compound, symmetry, case, theory, result, lab value
Li4TiS4, I-4, no spin, r²SCAN+rVV10, density 1.94 g/cm³; cohesive energy 4.07 eV/atom, -
cubic double perovskite Sr2AlNbO6, -, -, DD-r²SCANH with spin-orbit coupling, excess of the least direct gap over the band gap by DD-r2SCANH 0.00 eV, -
B2 MgAu, Pm-3m, -, DFT (r2SCAN), volume 17.5 Å³/atom, volume 17.48 Å³/atom (diffraction)
Be-doped GaP (10^19.6 cm⁻³) grown at 1000 °C with an anion share of 0.69, -, -, VASP (PBEsol), log10 of the holes per cm³ 19.60; acceptor level 0.0392 eV; log10 of the compensating charge per cm³ 15.84; supersaturation -0.303 eV, -